Computed values

Hf<sub>4</sub>Pd<sub>4</sub>TlInSb<sub>2</sub> in I-4 was studied in MN12-SX, where its computed band gap equals 0.66 eV.
Within MACE-MPA-0 (machine-learned potential), Ba<sub>3</sub>Co<sub>2</sub>O<sub>6</sub> in I4/mmm is found to have a lowest optical phonon at the zone centre (negative if imaginary) of -101.0 cm⁻¹.
Within r²SCAN, LaPdSi<sub>2</sub> in Cmcm is found to have a density of states within about 0.2 eV of the Fermi level of 0.370 states/eV per atom.
ScTa<sub>2</sub>Ga<sub>4</sub> in I4/mmm was studied in MACE-MPA-0 (machine-learned potential), where its volume equals 17.2 Å³/atom.
HgB<sub>2</sub>C<sub>8</sub>N<sub>8</sub> in P-3m1 was studied in r²SCAN+D3(BJ), where its volume equals 16.3 Å³/atom.
Within HSE12, YZrSbO6 in P-31m is found to have a computed band gap of 4.09 eV.
Within BLYP, Ni<sub>2</sub>Cu<sub>7</sub> in P-31m is found to have a density of states within about 0.2 eV of the Fermi level of 0.491 states/eV per atom.
Within HSE06, LiCuZnHfS<sub>4</sub> in P222 (+1% [010] uniaxial strain) is found to have a mean electron mass of 0.50 m_e.
Pb<sub>3</sub>SnCd<sub>2</sub>Te<sub>6</sub> in P3m1 was studied in PET-OMat-S (machine-learned potential), where its energy of formation equals -0.35 eV/atom.
InPd<sub>6</sub>Te in P4/mmm was studied in r²SCAN, where its density equals 11.22 g/cm³, its mean distance to the nearest neighbour equals 2.836 Å, its lattice constant a equals 4.018 Å, its lattice constant c equals 8.079 Å and its mean distance from the In site to its 12 nearest neighbours equals 2.836 Å.
Within PBEsol+D3(BJ), Cd<sub>2</sub>SeTe in P-4m2 (+3% [100] uniaxial strain) is found to have a mean electron mass of 0.05 m_e.
Within rVV10, C<sub>2</sub>CuN<sub>2</sub>Se<sub>2</sub> in C2/m (1 GPa) (remark: doubtful) is found to have a net moment of 0.00 μB/atom.
Within HSE06, Ti<sub>4</sub>MnSe<sub>8</sub> in R-3m is found to have a computed band gap of 0.00 eV.
Within r²SCAN, Tl<sub>2</sub>PdF<sub>3</sub>Br in Amm2 is found to have a volume of 21.9 Å³/atom.
Within HSE06+D3(BJ), C<sub>30</sub>H<sub>20</sub>OS in P-1 is found to have a computed band gap of 1.84 eV.
wurtzite-kesterite Ag<sub>2</sub>ZnSiS<sub>4</sub> (+1.5% [010] uniaxial strain) was studied in HSE06, where its computed smallest direct gap equals 3.086 eV, its hole mass (harmonic mean over directions) equals 0.866 m_e, its energy relative to the unstrained cell equals 1.052 meV/atom and its uniaxial stress, positive in tension equals 0.910 GPa. Experimentally, unstrained Ag2ZnSiS4 (Pc) has an optical gap of 3.28 eV (at an unstated temperature, by diffuse reflectance spectroscopy).
Within PBEsol, Ag2Ge4O9 in Pca21 is found to have a lowest optical phonon at the zone centre (negative if imaginary) of 28.85 cm⁻¹.
Si<sub>3</sub>CO<sub>8</sub> in C2 was studied in DD-PBE0, where its computed band gap equals 10.78 eV.
Within HSE06, TaNi<sub>2</sub>Al<sub>5</sub> in I4/mmm is found to have a lowest optical phonon at the zone centre (negative if imaginary) of 128.8 cm⁻¹.
wurtzite-derived ZnSiN<sub>2</sub> was studied in r²SCAN, where its computed band gap equals 3.90 eV.
Within MVS, HfMo<sub>2</sub>Se<sub>8</sub> in P-3m1 is found to have a mean electron mass of 0.71 m_e.
Sr2CaBr6 in C2/m was studied in HSE06+D3, where its volume equals 34.6 Å³/atom.
Co<sub>4</sub>Ag<sub>3</sub>Al in Cm (NM calculation) was studied in PBEsol, where its volume equals 12.9 Å³/atom.
Within r²SCAN, Ag2CdGeSSe3 in Cm is found to have a volume of 25.5 Å³/atom.